First-principles data

formula  symmetry  case  functional  result
CsLa4Al2Si8  P-3m1, trigonal  -  DFT-r2SCAN  bulk modulus 61 GPa
Ta7Ga2  I4/mmm, tetragonal  -  DFT-r2SCAN  density 14.76 g/cm³; energy above competing phases 191 meV/atom; cohesive energy 6.84 eV/atom; states at Fermi level 0.95 per eV per atom
LaRuSi3  I4mm, tetragonal  -  DFT (LDA)  mean energy of a set of vacancies 2.23 eV
Fe13Ga3 (100)  Amm2, orthorhombic  -  RPBE  adsorption energy of whole NH3 in RPBE -0.25 eV
CsHf6Ta6Ge3C6Cl6  P-62m, hexagonal  -  DFT-r2SCAN  volume 18.4 Å³ per atom
ordered CdTe0.75Se0.25  Pmm2, orthorhombic  -  DFT-HSE06  complexity factor of the holes in HSE06 1.0; hole mass in HSE06, in the lightest direction 0.28 mₑ; hole mass in HSE06, in the heaviest direction 1.00 mₑ; least vertical distance from the holes' band to the next, near its edge, in HSE06 0.03 eV; assured complexity factor of the holes in HSE06 1.0; assured density-of-states mass of the holes in HSE06 0.48 mₑ
lutetium hydride oxide (LuHO)  F-43m, cubic  -  DFT-r2SCAN  bulk modulus 146 GPa
AgCuZnSiS4  I-4, tetragonal  -  r²SCAN+rVV10  net magnetic moment 0.00 μB per atom
RuIr8  I4/mmm, tetragonal  -  DFT-r2SCAN  net magnetic moment 0.00 μB per atom
francium oxide (Fr2O)  Pnma, orthorhombic  -  r²SCAN+rVV10  net magnetic moment 0.00 μB per atom
cubic aluminum monophosphide  -  -  G₀W₀@r²SCAN  calculated least direct gap by G0W0 with spin-orbit coupling 4.48 eV; calculated excess of the least direct gap over the band gap by G0W0 with spin-orbit coupling 1.83 eV
Mn2Sc2SiO12  P-1, triclinic  -  r²SCAN+rVV10  volume 16.0 Å³ per atom
LiNbO3-type zinc metagermanate  R3c, rhombohedral  -  DFT-r2SCAN  volume 9.5 Å³ per atom
Cs2Ba2Ca3H8S2 (101)  I4/mmm, tetragonal  -  DFT-r2SCAN  surface energy 0.49 J/m²
CaMg15Ge16AsN31  P1, triclinic  -  DFT-HSE06  calculated band gap with spin-orbit coupling 3.05 eV
Al9O14  C2/m, monoclinic  -  DFT-r2SCAN  shear modulus 103 GPa; Young's modulus 262 GPa
Sr3MgCdSb2Te2  P3m1, trigonal  neutral missing Te atom, in the tellurium-rich limit  r²SCAN+rVV10  formation energy 4.75 eV
Gd(C2H3O2)2(HCO2)·2H2O  P21/m, monoclinic  -  an estimate of Ce³⁺'s light (PBEsol ΔSCF and a learned potential's force constants, scaled to measurement)  estimated energy of Ce³⁺'s 5d-4f emission 3.23 eV
YBC  Cmcm, orthorhombic  -  DFT-PBEsol  calculated band gap 0.00 eV
NaLi2SF  I4/mcm, tetragonal  -  r²SCAN+rVV10  density 2.18 g/cm³; energy above competing phases 118 meV/atom; cohesive energy 3.67 eV/atom
CsPd2Te3  R-3m  -  r²SCAN+rVV10  density 6.26 g/cm³; energy above competing phases 12 meV/atom; cohesive energy 3.50 eV/atom
Zr13Nb3N16  Pm-3m, cubic  -  DFT-r2SCAN  volume 11.8 Å³ per atom
Ti12Pt2C6N5  R-3m, rhombohedral  -  DFT-r2SCAN  net magnetic moment 0.00 μB per atom
Al4Sb3As  P63mc  -  r²SCAN+rVV10  formation energy -0.31 eV per atom